Computed values

compound, space group, case, theory, remark, computed band gap [eV], measured
GaAl2, P-3m1, +3% uniaxial strain along [0001], PBEsol+SOC, -, 0.00, -
Ga₂S₂Te, I4₁md, -, HSE06@PBE, -, 2.96, -
O₄SiSn, F-43m, -, SCAN, -, 3.71, -
MoW, P4/mmm, -, AM05, -, 0.00, -
cubic perovskite O₃PbSn, Pm-3m, -, revPBE, -, 1.88, "O3PbSn (Fd-3m): band gap = 2.8 eV (powder, UV-vis diffuse reflectance)"
Al₂B₄N₃P₃, Amm2, -, HSEsol, -, 1.26, -
CdO₃Zn₂, P6₃mc, "uniaxial ε_[0001] = +2.4%, ε_⊥ = 0", DFT (PBEsol), doubtful: the gap is so narrow that the bands may be crossed or inverted, 0.04, -
CsGa₆Rb, Cm, "[010], [100] shear strain component = +5.4%", PBE0@PBE, "doubtful: the k-points may have missed a band edge, or a crossing of bands", 1.08, -